Compound & Space group & Functional & Volume [A^3/atom] & observed \\
\hline
intermetallic TaW$_{2}$Mo & Immm & r²SCAN & 16.3 & - \\
β-Mg$_{2}$SiO$_{4}$ & - & HSE06 & 9.6 & volume 9.61 Å³/atom (diffraction) \\
Y4ScSi3 & I4/mcm & r²SCAN & 23.5 & - \\
As1 Ga1 O4 & Imma & HSE06 & 12.7 & As1 Ga1 O4 (P3121): volume 13.61 Å³/atom (173 K, diffraction) \\
RaBa3O4 & Pm-3m & r²SCAN & 21.9 & - \\
scandium titanium niobium nitride ScTi$_{2}$NbN$_{4}$ & Cmmm & r²SCAN & 10.2 & - \\
Al5 H1 N5 Na1 O1 & C2/m & r²SCAN & 10.5 & - \\
In1 O8 Te2 V1 & P2$_{1}$/c & r²SCAN+rVV10 & 13.9 & volume 14.09 Å³/atom (200 K, diffraction) \\
N8 O24 Sr16 Ta6 Tc1 U1 & P1 & r²SCAN & 14.9 & - \\
barium titanium oxide Ba$_{2}$TiO$_{4}$ & I4/mmm & HSE06 & 15.2 & Ba2TiO4 (P21/c): volume 17.65 Å³/atom (diffraction) \\
Ge1 P2 Zn1 & I$\bar{4}$ & r²SCAN & 19.9 & Ge1 P2 Zn1 (I-42d): volume 20.05 Å³/atom (diffraction) \\
La3 O24 Ru4 Sr5 Ta4 & P1 & r²SCAN & 12.7 & - \\